Simulation summary

PBEsol run on Zn5S2Te3 [R3m], -2.25% uniaxial strain along [1-100] finished: volume = 24 Å³ per atom
HSE06@PBE run on beta-Si3N4 [P63/m], +2.4% uniaxial strain along [0001], other dimensions held finished: calculated band gap = 5.2 eV [measured: unstrained Si3N4 (amorphous): band gap = 5.0 eV (approximate value)]
PET-OMat-S (machine-learned potential) run on platinum diarsenide (PtAs₂) [C2/c] (remark: without LO-TO splitting) finished: top optical phonon = 272 cm⁻¹
PBEsol run on ordered Cd₀.₅Zn₀.₅F₂ [Cmmm], at 12 GPa finished: lowest optical phonon at the zone centre (negative if imaginary) = -105.1 cm⁻¹
PET-OMat-S+D3(BJ) (machine-learned potential) run on KMgP [P4/nmm], (110) in-plane biaxial strain of -4.5% finished: energy relative to the unstrained cell = 28.57 meV/atom, mean in-plane stress, positive in tension = -4.704 GPa
GLLB-SC run on WMo₃S₆Se₂ [Pm], [010] axis strained uniaxially by -1% finished: hole mass (harmonic mean over directions) = 0.801 m_e
PBE run on NaRbNbSe2 [P3m1] finished: density of states within about 0.2 eV of the Fermi level = 0.536 states/eV per atom
rSCAN run on LiCo₆B₄ [P6̄m2], in the LiCo₆P₄ lattice (remark: doubtful: a control may not isolate what it is meant to, or may not be quite as described) finished: net moment = 0.5 μB per atom
PET-MAD-S 1.6 (machine-learned potential) run on ZrSi₂C₃ [P3m1] finished: energy of formation = -0.1 eV per atom
rev-vdW-DF2 run on sodium antimony hexafluoride (NaSbF₆) [Fm3̄m] finished: volume = 19 Å³ per atom [measured: volume = 17.13 Å³/atom (diffraction)]
PBEsol run on LaIr3 [R-3m], +1.6% biaxial strain in the (0001) plane (remark: doubtful: the average over energy may be far from the value at the Fermi level itself, and can even change the other way) finished: density of states within about 0.4 eV of the Fermi level = 0.885 states/eV per atom
GLLB-SC run on Zr₃Ge₃N₈ [C2], (100) in-plane biaxial strain of -0.5% finished: calculated band gap = 3.4 eV